When a neutral Sn vacancy in Zr5BSn3 (P63/mcm) (36-atom cell, from the pure elements) is calculated with DFT (PBEsol), the formation energy is 3.8 eV.

When Ta$_2$NbMo$_3$ (P4/mmm) is calculated with HISS, the density of states within about 0.2 eV of the Fermi level is 0.635 states/eV per atom.

When ZrAgIn2 (P4/mmm) is calculated with SOGGA, the density of states within about 0.4 eV of the Fermi level is 0.405 states/eV per atom.

When the point defect $\mathrm{v_{N}}^{0}$ (next to 1 Ti) in Ba$_2$ZrTiN$_4$ (P4mm) (supercell size: 32 atoms) is calculated with DFT (PBEsol), the calculated widest gap near the Fermi level is 0.511 eV and the calculated gap between filled and empty levels is 0.000 eV.

When the point defect $\mathrm{Zn_{Au}}^{0}$ (next to 2 Ag, 3 Au and 7 Zn) in Au$_5$Ag$_2$Zn$_5$ (C2/m) (36-atom cell, μ$_i$ = μ$_i$(pure element)) is calculated with SevenNet-0 (machine-learned potential), the formation energy is 0.3 eV.

We ran HSE06 hybrid DFT on a neutral Au vacancy in V3Au2 (I4/mmm) (25-atom cell, Au-rich) (remark: doubtful: it includes the strain energy of another functional's geometry) and found that its formation energy is 1.7 eV.

We ran rev-vdW-DF2 on a neutral V interstitial in VRuCoSi3 (R3m) (24-atom cell) and found that its density of states within about 0.4 eV of the Fermi level is 0.498 states/eV per atom.

We ran vdW-DF3-opt1 on a neutral Si vacancy (site 4 of 5) in GeSi5 (P63mc) (48-atom cell) (remark: doubtful: the cell, or its vacuum, may be too small for this result) and found that its calculated widest gap near the Fermi level is 0.277 eV and its calculated gap between filled and empty levels is 0.277 eV.

We ran HSE06 hybrid DFT on Mg2Cd3S3Se2 (R3m) and found that its volume is 26 Å³/atom.

When a (010)-oriented HfW$_2$TiO$_8$ surface (Imm2) (thickness t = 10.2 Å) is calculated with DFT (PBEsol), the work function is 4.0 eV.

We ran r2SCAN+D3(BJ) on a (110)-oriented Ir$_5$ZnAl$_4$ surface (P4/mmm) (thickness t = 8.4 Å) and found that its density of states within about 0.2 eV of the Fermi level is 0.480 states/eV per atom.

When the point defect $\mathrm{Cd_{Ag}}$ in NiAgCu$_2$In$_2$ (P3m1) (1 in every 6 substituted) is calculated with HSE06 hybrid DFT, the density of states within about 0.4 eV of the Fermi level is 0.258 states/eV per atom.

When Mg$_4$Co$_3$RhSi$_2$ (Amm2) is calculated with OFR2 (remark: doubtful: it includes the strain energy of another functional's geometry), the formation energy is -0.3 eV/atom.

Measurements on InSe (phase not stated) find an electron mass of 0.143 m_e. We ran PBEsol+D3(BJ) on epsilon-indium(II) selenide (P-6m2) and found that its electron effective mass is 0.07 m_e.

We ran r2SCAN meta-GGA on Rb3Te2Se (P3) (remark: doubtful: the cell and its end members may not have kept one structure) and found that its energy of mixing from RbSe and RbTe in the P-62m structure is 6.509 meV/atom.

When a (0001)-oriented CoPt$_2$Al$_4$ surface (R-3m) (thickness t = 13.5 Å) is calculated with r2SCAN+rVV10 (remark: doubtful), the work function is 4.4 eV.

We ran HSE06 hybrid DFT on the point defect $\mathrm{Zr_{Ca}}$ in CaCuIn$_2$ (Cmcm) (1 in every 8 substituted) and found that its density of states within about 0.4 eV of the Fermi level is 0.299 states/eV per atom.

When a (001)-oriented ZrGe$_3$ surface (Cmcm) (thickness t = 11.5 Å) is calculated with DFT-LDA, the work function is 4.5 eV.

When CaLaFe$_2$O$_6$ (Pmn2$_1$) is calculated with r2SCAN+rVV10, the density of states within about 0.4 eV of the Fermi level is 0.219 states/eV per atom, the spin polarisation near the Fermi level is 2.42 % and the largest spin moment on one atom is 3.647 μB.

We ran MS-B86bl on a neutral Ta-on-W antisite (site 2 of 2) in Ti2TaW2N5 (P3m1) (40-atom cell) and found that its density of states within about 0.4 eV of the Fermi level is 0.400 states/eV per atom.

We ran r2SCAN meta-GGA on the point defect $\mathrm{As_{S}}$ (site 5 of 5) in MgZn$_7$S$_5$Se$_3$ (P3m1) (1 in every 15 substituted) and found that its substitution energy is 2.9 eV.

We ran rev-vdW-DF2 on the point defect $\mathrm{Ag_{Au}}^{0}$ (next to 3 Ag, 7 Au and 2 Pt) in PtAu$_4$Ag (Cmc2$_1$) (supercell size: 36 atoms) and found that its density of states within about 0.4 eV of the Fermi level is 0.362 states/eV per atom.

When the point defect $\mathrm{Pt_{i}}^{0}$ in BaPt$_4$Pd$_8$ (C2/m) (supercell size: 26 atoms) is calculated with HSE06 hybrid DFT, the density of states within about 0.4 eV of the Fermi level is 0.728 states/eV per atom.

As measured, SiO2 (P3221) has a shear modulus of 44.3 GPa (295 K, Voigt-Reuss-Hill average of measured elastic constants), a Young's modulus of 76 GPa (quartz, single crystal, whisker, tensile along whisker axis), a C11 of 85.1 GPa (quartz, single crystal, 293 K), a C12 of 7 GPa (experiment quoted from Kushibiki et al.), a C13 of 11.9 GPa (quartz, single crystal, 293 K) and a C33 of 105.75 GPa (α-quartz, single crystal, 293 K, ultrasonic). We ran DFT (PBEsol) on low quartz (silicon(IV) oxide) and found that its shear modulus (Hill average) is 39.49 GPa, its Young's modulus (Hill average) is 81.96 GPa, its elastic constant C11 is 75.01 GPa, its elastic constant C12 is 2.90 GPa, its elastic constant C13 is 5.71 GPa and its elastic constant C33 is 88.44 GPa.

We ran rev-vdW-DF2 on Sc$_4$Ru$_3$Ga (R-3m) and found that its density of states within about 0.4 eV of the Fermi level is 0.486 states/eV per atom.

When K substituting for Ti in TiO2-II (Pbcn) (1 in 8) is calculated with DFT-LDA (remark: doubtful: it includes the strain energy of another functional's geometry), the substitution energy is 12.2 eV.

When the point defect $\mathrm{v_{N}}^{0}$ (next to 4 In and 2 Sc) in Sc$_2$In$_2$GaN$_5$ (Immm) (30-atom cell, μ$_i$ = μ$_i$(pure element)) is calculated with SevenNet-0 (machine-learned potential), the formation energy is 1.9 eV.

When stannite Cu2HgSiTe4 (I-42m) is calculated with BEEF-vdW, the calculated gap between filled and empty levels is 0.123 eV.

We ran PET-OMAD-S (machine-learned potential) on the (001) surface of Ti4MoC4 (I4/m) (4.3 Å film) and found that its surface energy is 2.0 J/m2.

We ran DFT (PBEsol) on a (10-11)-oriented Nb$_7$Ir$_6$ surface (R-3m) (thickness t = 4.5 Å) and found that its surface energy is 3.0 J/m2.

We ran r2SCAN meta-GGA on a (100)-oriented BaAuAl$_2$Ge surface (I4mm) (thickness t = 6.6 Å) and found that its work function is 3.5 eV.

When a (311)-oriented Ni$_3$In surface (Pm-3m) (thickness t = 6.7 Å) is calculated with HSE06 hybrid DFT, the density of states within about 0.2 eV of the Fermi level is 0.266 states/eV per atom, the spin polarisation near the Fermi level is -12.10 % and the largest spin moment on one atom is 0.993 μB.